DFT results

[SCAN] AuLiB2C2 (space group Imm2, no. 44): theoretical band gap Eg = 0.0 eV
[DFT-PBEsol] hexagonal close-packed La, -1.6% biaxial strain parallel to (0001): cell volume per atom = 34 Å3/atom; vs experiment: unstrained La (Fm-3m): volume 37.30 Å³/atom (diffraction)
[DFT-PBE] α-Si3N4, -0.75% biaxial strain parallel to (0001): elastic strain energy = 1.861 meV per atom, half-trace of the in-plane stress tensor (compression negative) = -3.579 GPa
[DFT-r2SCAN] cubic SrRuO3 (space group Pm-3m), at 5 GPa: net magnetic moment μ = 0.4 μ_B/atom; vs experiment: SrRuO3 (orthorhombic) at ambient pressure: saturation moment per atom 0.28 μB (low temperature)
[DFT-PBE] IrLaPb2O6 (space group R-3, no. 148): cell volume per atom = 15 Å3/atom
[SevenNet-0 (machine-learned potential)] ZrSiC2 (space group P3m1, no. 156): min. optical phonon freq. at Γ (imag. as negative) = 63.18 cm-1
[RPBE] CuNiWTi (space group P4mm, no. 99): cell volume per atom = 14 Å3/atom
[DFT-PBEsol] TiVHf2N4 (space group Cmmm, no. 65): net magnetic moment μ = 0.1 μ_B/atom